* P2Ru3 (space group #164): hybrid DFT (HSE06) atomic volume 13.5 Å³/atom
* Pd2Ti (space group #139): DFT (PBEsol) density of states within about 0.4 eV of the Fermi energy 0.649 states/eV per atom
* HfSe4V (space group #164): r²SCAN+rVV10 density of states within about 0.4 eV of the Fermi energy 0.405 states/eV per atom, spin polarization near E_F 71.97 %, largest atomic spin magnetic moment 1.497 Bohr magnetons
* Ge2O8SnZr (space group #65), (2+2) SL: DFT (PBEsol) atomic volume 11.0 Å³/atom
* MgZrCo2Ni2 (space group P-4m2), 2 + 2 superlattice: hybrid DFT (HSE06) (remark: doubtful: the cells may be in different spin or electronic states, so their differences needn't come from the stated change) total magnetic moment per atom 0.46 μ_B/atom
* Cd3Hg3S4Se2 (space group #1), (2+2) SL: DFT (r2SCAN) heat of formation -0.49 eV/atom
* GaNbO4 (space group #13): DFT (PBEsol) electron effective mass 1.05 m_0
* ordered Ba0.5Sr0.5CdBiH (space group #11), (2+2) SL: M08-SO (remark: doubtful) 589 nm extinction coefficient 0.000
* O4SnTi (space group #29), (2+2) SL: DFT (r2SCAN) calculated band-gap energy 3.20 eV
* MoPdPt (space group #67), (2+2) SL: DFT (r2SCAN) density of states within about 0.4 eV of the Fermi energy 0.714 states/eV per atom
* BPd2 (space group #140): SOGGA11 density of states within about 0.4 eV of the Fermi energy 0.395 states/eV per atom
* ordered Si0.5Ge0.5O2 (space group #4), (4+4) SL: HSE06+BSE E_B of the lowest-lying direct exciton 1.319 eV, BSE refractive index at 589 nm 1.647
* RuSiTe4 (space group #14), (1+1) SL: PET-OMat-S (machine-learned potential) heat of formation -0.05 eV/atom
* B2CNiPtY (space group #67), (1+1) SL: DFT (r2SCAN) average distance between Ni and its 4 nearest neighbours 2.108 Å
* D022 NbPd3 (space group I4/mmm): DFT (PBEsol) heat of formation -0.47 eV/atom
* galena (PbS) (space group #225): optB86b-vdW atomic volume 26.3 Å³/atom [observed: volume 26.15 Å³/atom (diffraction)]
* AsNi2Se2, 2D form: r²SCAN+D3(BJ) workfunction 5.33 eV
* SbInO3 (space group R3c): vdW-DF-cx atomic volume 14.5 Å³/atom
* Co6NiPt (space group #123), (1+1) SL: HSE12 calculated band-gap energy 0.00 eV
* BiHfSb (space group #129), (1+1) SL: DFT (r2SCAN) (remark: doubtful) elastic stiffness constant C12 85.48 GPa
* Ag2Al3CuMoW (space group #99), (1+1) SL: DFT (PBEsol) heat of formation 0.17 eV/atom
* CuAuAgIn (space group Pmm2), 1 + 1 superlattice: PET-OMAD-S (machine-learned potential) atomic volume 16.5 Å³/atom
* BaSrHgSn (space group P4/mmm), 2 + 2 superlattice: hybrid DFT (HSE06) (remark: doubtful: it includes the strain energy of another functional's geometry) heat of formation -0.63 eV/atom
* Ca2In2S5, 2D form, bilayer, 180° twist, S on top of S: evGW0@PBEsol calculated minimum direct band gap 2.391 eV